Computed values

formula, symmetry, system, theory, result, measured
gadolinium sulfofluoride (GdSF), "P4/nmm, tetragonal", -, r2SCAN, theoretical widest gap near the Fermi level 1.443 eV; theoretical gap between filled and empty levels 1.443 eV, band gap 2.53 eV (optical absorption edge)
Gd2S3-type scandium sesquioxide, -, "(100)-oriented surface, 11.2 Å slab", HISS, theoretical smallest direct gap 5.092 eV, bulk Sc2O3 (Ia-3): band gap 5.9 eV (single crystal)
Al2Ga5InN8, "P-4m2, tetragonal", "neutral N vacancy (V_N) (next to 1 Al, 2 Ga and 1 In), supercell size: 32 atoms, reference: pure elements", PBEsol, defect formation energy 3.40 eV, -
Sc2Hf3N4, P-3m1, "(10-11) surface, 8.1 Å film", HSE12s, density of states within about 0.2 eV of the Fermi level 0.351 states/eV per atom, -
In2Sc2YN5, "R3m, rhombohedral", -, PET-MAD-S 1.6 (machine-learned potential), shear modulus (Hill average) 109.2 GPa; Young's modulus (Hill average) 272.6 GPa; elastic constant C11 354.3 GPa; elastic constant C12 102.6 GPa; elastic constant C13 86.90 GPa; elastic constant C33 359.1 GPa, -
Hf8Sn, I4/mmm, "(101) surface, 7.8 Å film", LDA, work function 3.79 eV, -
Mo3VS6Se2, P3m1, "neutral Mo vacancy (site 2 of 3), 36-atom cell", PBEsol+DMFT, largest lasting moment of a d shell in the paramagnet 0.548 μB; largest instantaneous moment of a d shell 1.836 μB, -
Ag2CaS2, "P-3m1, trigonal", "(10-11)-oriented surface, 9.5 Å slab", PBEsol, theoretical band gap 1.10 eV, -
Ti5Sb, "Cmmm, orthorhombic", -, PET-MAD-S 1.6 (machine-learned potential), bulk modulus 105 GPa, -
Sc3BC3, "P4/mmm, tetragonal", "(110)-oriented surface, 7.0 Å slab", r²SCAN+rVV10, density of states within about 0.2 eV of the Fermi level 0.125 states/eV per atom, -
Al3In2P4Sb, "R3m, rhombohedral", "(11-20)-oriented surface, 6.1 Å slab", PBEsol, ionization potential 5.12 eV, -
A15 PdV3, "Pm-3n, cubic", "substitutional Ag impurity at the vanadium site (Ag_V), on 1 of 24 sublattice sites", r²SCAN+rVV10, substitution energy 1.06 eV, -
InSbS3, "C2/m, monoclinic", "isolated sheet, 2 layers thick", HISS, ionization potential 6.48 eV, -
Al2HfSc4, "R-3m, rhombohedral", -, r2SCAN, lattice constant a 4.861 Å; lattice constant c 21.97 Å; density 4.568 g/cm³; mean distance to the nearest neighbour 2.880 Å; shortest distance between two atoms 2.820 Å, -
InPtY2, "P4/mmm, tetragonal", "(110)-oriented surface, 5.0 Å slab", HSE06, theoretical band gap 0.00 eV, -
Pd2MnO6, "P-31m, trigonal", -, OFR2, hole mass (harmonic mean over directions) 3.098 m_e; largest spin moment on one atom 2.725 μB, -